[PET-MAD-S 1.6 (machine-learned potential)] O6 Se2 Sn1 (Pa-3, cubic), [001] axis strained uniaxially by -0.75%: volume = 15.4 Å3/atom
[GGA-PBEsol] Ni3 O6 Se1 (R3, rhombohedral), using the Ni3TeO6 cell parameters: ⟨dNN⟩ = 1.963 angstrom, average Se-site bond length (6 nearest neighbors) = 1.958 angstrom
[optB86b-vdW] ordered NiGe0.5Si0.5 (Pmc21, orthorhombic) (remark: doubtful: it includes the strain energy of another functional's geometry): heat of formation = -0.39 eV/atom
[r²SCAN] C3Si (P-4m2): heat of formation = 0.38 eV/atom
[r²SCAN] HgTe (P6422) (remark: without LO-TO splitting): highest phonon wavenumber at q = 0 (without LO–TO splitting) = 143 cm⁻¹; vs measured: HgTe (zinc blende, F-43m): highest zone-centre phonon 116 cm⁻¹ (film, 1.5 K, resonant Raman scattering)
[CHGNet 0.3.0 (machine-learned potential)] LaScO3 (C2/m), at 6 GPa: volume = 13.6 Å3/atom; vs measured: LaScO3 (Pnma) at ambient pressure: volume 13.31 Å³/atom (diffraction)
[GGA-PBEsol] Ag2 S1 (Cmcm, orthorhombic), [100] axis strained uniaxially by -3%: computed electronic band gap = 0.83 eV; vs measured: unstrained Ag2 S1 (P21/c): band gap 1.03 eV
[PBEsol+D3(BJ)] Al2Se2ClBr (Pmm2), +2.4% biaxial strain in the (001) plane: total energy per atom referenced to zero strain = 9.891 meV per atom, average in-plane normal stress (+ tensile, − compressive) = 3.197 GPa